DFT results

KLaTi2O6 [Imm2]; HSE06 hybrid DFT; volume 11.8 Å³ per atom
RuIrGeSi [No. 99]; DFT-LDA; volume 13.3 Å³ per atom
Hf4CN3 [No. 139]; HSE06 hybrid DFT; volume 11.8 Å³ per atom
intermetallic TaPd2 [No. 63]; MACE-MPA-0 (machine-learned potential) (remark: doubtful); volume 16.1 Å³ per atom [experiment: TaPd2 (Immm): volume 15.36 Å³/atom (diffraction)]
Y2Ag4GaSi3 (yttrium silver gallium silicide) [No. 38]; r2SCAN meta-GGA; volume 18.6 Å³ per atom
Hf4GaAlN2 (hafnium gallium aluminum nitride) [No. 187]; HSE06 hybrid DFT; volume 15.5 Å³ per atom
intermetallic Pd4AuSn [No. 12], ε_[001] = -0.75%, uniaxial; SOGGA; volume 15.5 Å³ per atom
K4BeP2 (potassium beryllium phosphide) [No. 166]; PBEsol+D3(BJ); volume 29.4 Å³ per atom [experiment: volume 32.36 Å³/atom (diffraction)]